Simulation summary

Within PET-MAD, Reuss's bound at 300 K, on a structure that the potential relaxed and DFT didn't, rock-salt PbTe (Fm-3m) is found to have a bulk modulus B0 of 36 GPa. Experiment gives it a bulk modulus of 39.76 GPa (NaCl-type, 298 K, adiabatic).

hcp Mg (P63/mmc, hexagonal) was studied in r²SCAN+D3, where its bulk modulus B0 equals 42 GPa. Measurements on Mg (P63/mmc) find a bulk modulus of 34 GPa (polycrystal, 298 K, approximate).

Within revPBE+D3, Pt is found to have a bulk modulus B0 of 290 GPa. Experiment gives it a bulk modulus of 278.3 GPa (298 K, isothermal).

NH4Cl (P-43m) was studied in PBEsol, where its bulk modulus B0 equals 28 GPa. Experimentally, NH4Cl (solid, Pm-3m) has a bulk modulus of 17.8 GPa (single crystal, 298 K, from single-crystal elastic constants, cubic).

Within r²SCAN+rVV10, cubic NaClO3 is found to have a bulk modulus B0 of 35 GPa. As measured, it has a bulk modulus of 25.6 GPa (single crystal, 298 K, from single-crystal elastic constants).

Within PBE, Nb4AlC3 MAX phase is found to have a bulk modulus B0 of 216 GPa.

chalcopyrite CdSnAs2 (I-42d, tetragonal) was studied in r²SCAN+D4, where its bulk modulus B0 equals 57 GPa.

ZnTe was studied in rVV10, where its bulk modulus B0 equals 44 GPa. Measurements on ZnTe (F-43m) find a bulk modulus of 51 GPa.

zinc-blende AlP was studied in PBE, where its bulk modulus B0 equals 82 GPa. In the lab, it shows a bulk modulus of 95 GPa.

Within vdW-DF3-opt2, α-Sc is found to have a bulk modulus B0 of 57 GPa. Measurements on it find a bulk modulus of 54.6 GPa (298 K).

alpha-BeH2 was studied in OFR2, Reuss's bound, as under hydrostatic pressure, where its bulk modulus B0 equals 26 GPa.

InVO4 (Cmcm) was studied in SCAN, where its bulk modulus B0 equals 89 GPa. In experiments on InVO4 (Cmcm), the bulk modulus is 69 GPa (powder, synchrotron X-ray diffraction in a diamond-anvil cell).

chalcopyrite CuGaSe2 (I-42d) was studied in MS2, where its bulk modulus B0 equals 69 GPa. In the lab, it shows a bulk modulus of 71 GPa (chalcopyrite).

Within PBE+U, monoclinic Pb4FeSb6S14 (P21/c, monoclinic) (remark: it relaxed far from the starting structure) is found to have a bulk modulus B0 of 24 GPa.

Within r2SCAN, cubic KZnF3 is found to have a bulk modulus B0 of 85 GPa. In the lab, KZnF3 (Pm-3m) shows a bulk modulus of 79.97 GPa (perovskite, 295 K, adiabatic, ultrasonic pulse).

RhSb3 (Im-3) was studied in BEEF-vdW, where its bulk modulus B0 equals 80 GPa. As measured, it has a bulk modulus of 95 GPa (skutterudite).

monoclinic CuMnO2 (C2/m, monoclinic) was studied in BLYP, Reuss's bound, as under hydrostatic pressure, where its bulk modulus B0 equals 62 GPa. Measurements on it find a bulk modulus of 116 GPa (monoclinic distorted delafossite, powder, synchrotron XRD in diamond anvil cell).

MnSiO3 (P21/c) was studied in r²SCAN+U, where its bulk modulus B0 equals 83 GPa. Experimentally, it has a bulk modulus of 102 GPa (clinopyroxene P21/c).

rock-salt YbTe was studied in r²SCAN+rVV10, where its bulk modulus B0 equals 45 GPa. In experiments on it, the bulk modulus is 46 GPa (298 K).

Within HSE06, reedmergnerite (NaSi3BO8) is found to have a bulk modulus B0 of 73 GPa. Experimentally, it has a bulk modulus of 69.8 GPa (triclinic feldspar, B ordered in T1o, single crystal, 300 K, high-pressure single-crystal X-ray diffraction).

Within optB86b-vdW, colquiriite LiCaAlF6 is found to have a bulk modulus B0 of 71 GPa.

alpha-Sr3(PO4)2 was studied in r²SCAN+D3, where its bulk modulus B0 equals 101 GPa. Experimentally, it has a bulk modulus of 89.5 GPa (powder, room-temperature synchrotron XRD in multianvil press to 20 GPa).

Within SCAN, trigonal Ca(OH)2 (P-3m1, trigonal) is found to have a bulk modulus B0 of 46 GPa. When Ca(OH)2 (P-3m1) is measured, the bulk modulus is 32.4 GPa (trigonal portlandite (brucite group), single crystal, Brillouin spectroscopy).

Within PBE, defect stannite HgIn2Te4 is found to have a bulk modulus B0 of 22 GPa. When it is measured, the bulk modulus is 29.9 GPa (defect stannite, single crystal, ultrasonic pulse superposition).

Within RPA, Ti2GaN MAX phase (on the r2SCAN structure) is found to have a bulk modulus B0 of 171 GPa. When it is measured, the bulk modulus is 189 GPa (hexagonal, fit to compression data up to about 50 GPa).

Within BEEF-vdW, zinc-blende CdS (F-43m, cubic) is found to have a bulk modulus B0 of 50 GPa. When CdS (hexagonal, P63mc) is measured, the bulk modulus is 59 GPa (293 K, polycrystal average from single-crystal data).

K2SO4 (Pnma) was studied in rev-vdW-DF2, where its bulk modulus B0 equals 34 GPa.

Within PBE, β-PdH is found to have a bulk modulus B0 of 175 GPa. In experiments on it, the bulk modulus is 147 GPa (X-ray diffraction to 100 GPa).

Within r²SCANh, sursassite (Mn2Al3Si3O11(OH)3) is found to have a bulk modulus B0 of 147 GPa.

Within r²SCAN+D3, AlAs is found to have a bulk modulus B0 of 78 GPa. Experimentally, it has a bulk modulus of 78 GPa (cubic).

Within SCAN, Ca2CuO3 (Immm) is found to have a bulk modulus B0 of 127 GPa.

xenotime TbPO4 was studied in PBE, under hydrostatic pressure, where its bulk modulus B0 equals 129 GPa.